Computed values

* CuAu-ordered Ga0.5Al0.5As in P-4m2: GFN1-xTB (tight binding) frequency of the lowest Γ-point optical mode (negative values denote imaginary frequencies) 56.59 cm-1
* rhombohedral BiLiS2 in R-3m: revPBE calculated energy gap 1.49 eV
* monoclinic ordered In0.2Ga0.4Al0.4As in Cm, -2% equibiaxial strain in (001): r2SCAN+D3(BJ) average electron effective mass 0.09 m_0
* L12 NbRh3, at 7.5 GPa: PBEsol bulk modulus K 318 GPa
* NiAs-type MoN in P63/mmc, +1.6% biaxial strain in the (11-20) plane, other dimensions held: SevenNet-l3i5 (machine-learned potential) energy difference ΔE with respect to the unstrained lattice 13.65 meV per atom, mean in-plane normal stress in the tension-positive convention 12.89 GPa
* rhombohedral potassium niobate: GW (G0W0 from PBE) calculated energy gap 3.64 eV
* TaVO5 in P21/m, at 8 GPa: PET-OMat-S (machine-learned potential) V/N 12.7 A^3/atom; vs measured: TaVO5 (Pnma) at ambient pressure: volume = 16.19 Å³/atom (diffraction)
* cubic ordered AgTa0.5Nb0.5O3 in Fm-3m: SevenNet-l3i5 (machine-learned potential) heat of formation -1.85 eV atom⁻¹
* rhombohedral Al2NP in R3m, -1.5% strain applied along the [0001] axis: PBE (remark: without LO-TO splitting) highest optical phonon frequency at Γ 648 cm-1
* orthorhombic FeNiPdPt in Pmmm: PW91 calculated energy gap 0.00 eV
* LaCrO3 in Pnma, on the lattice of YCrO3: AM05 calculated energy gap 0.21 eV; vs measured: unstrained LaCrO3 (Pnma): band gap = 3.21 eV (powder)
* tetragonal CoFeNi2 in I-4m2: r2SCAN net spin moment 1.52 μB per atom
* tetragonal ordered PbZr0.5Ti0.5O2S in I4mm: HSE06 calculated energy gap 2.25 eV
* tetragonal CuMn2O3 in I4/mmm: SevenNet-0 (machine-learned potential) C44 41.57 GPa, Poisson's ratio from the Hill-averaged bulk and shear moduli 0.391, longitudinal wave speed c_L in a polycrystal 5.674 km s⁻¹, shear sound speed (polycrystalline) 2.400 km s⁻¹, θ_D from the mean sound velocity 367.3 K
* InGa3Al3Sb7 in Cm: HSE06@PBE calculated energy gap 1.14 eV
* cubic AlPtW6 in Pm-3: EAM (force field) frequency of the lowest Γ-point optical mode (negative values denote imaginary frequencies) 108.2 cm-1
* rhombohedral Fe2O3 (iron(III) oxide) in R-3c, -0.8% equibiaxial strain in (0001): PET-OMat-S (machine-learned potential) V/N 10.5 A^3/atom; vs measured: unstrained Fe2O3 (R-3c): volume = 10.06 Å³/atom (diffraction)
* monoclinic ordered In0.2Al0.2Ga0.6Sb in Pm, +1% strain applied along the [001] axis: PBEsol longest center-to-vertex distance in the Sb coordination polyhedron 2.823 Å, strain averaged over the two transverse directions -0.219 %
* rhombohedral As3CsHgO6 in R3, -1% equibiaxial strain in (0001): HSE06@PBE calculated smallest direct gap 3.137 eV
* NiCu3 in R-3m, -1% biaxial strain in the (0001) plane: PBE lattice constant a 2.509 Å, c lattice constant 25.13 Å, density 9.064 g/cc, ⟨d_NN⟩ 2.509 Å, minimum first-shell distance around Cu 2.509 Å, longest center-to-vertex distance in the Cu coordination polyhedron 2.572 Å
* kappa-carbide AlCCo3, strained +1.5% in shear between [110] and [001]: PBEsol energy difference ΔE with respect to the unstrained lattice 0.691 meV per atom, shear stress τ 1.475 GPa
* trigonal ordered Cd0.5Zn0.5Se0.25S0.25Te0.5 in P3m1: GLLB-SC calculated smallest direct gap 1.446 eV
* monoclinic ordered InGa0.5Al0.5S3 in Cm: PBE0@PBE calculated smallest direct gap 3.130 eV
* cubic Fe (iron) in Fm-3m: PBE (remark: doubtful) net spin moment 1.01 μB per atom; vs measured: Fe (Im-3m): saturation moment per atom = 2.22 μB (from saturation magnetisation)
* monoclinic As4Cr3Fe in P2/m: revPBE (remark: doubtful: it includes the strain energy of another functional's geometry) heat of formation -0.12 eV atom⁻¹
* A-type europia: PBE net spin moment 2.40 μB per atom
* monoclinic NaHSO4 (sodium hydrogen sulfate) in P21/c: r2SCAN calculated smallest direct gap 6.547 eV
* orthorhombic MoTe2 (molybdenum ditelluride) in Pnnm: SCAN (remark: doubtful: it includes the strain energy of another functional's geometry) heat of formation -0.11 eV atom⁻¹; vs measured: MoTe2 (P21/m): formation enthalpy = -84 kJ/mol (powder, 298.15 K, quoted from O'Hare and Hope)
* trigonal S4Se2Sn3 in P3m1: LDA directionally averaged hole effective mass (harmonic mean) 0.551 m_0, energy per atom referenced to the P-3m1-ordered phase with 17% unlike pairs 2.151 meV per atom
* orthorhombic ordered Ba0.5Sr0.5ZrO3 in Pmm2, [100] axis strained by -3%, remaining dimensions unchanged: PW91 calculated energy gap 3.39 eV
* MoS2 (molybdenum disulphide), 2D sheet, biaxial in-plane strain ε = +1.6%: SevenNet-l3i5 (machine-learned potential) frequency of the lowest Γ-point optical mode (negative values denote imaginary frequencies) 242.5 cm-1
* monoclinic ordered Mg0.375Zn0.625Se in Pm: PBEsol V/N 23.8 A^3/atom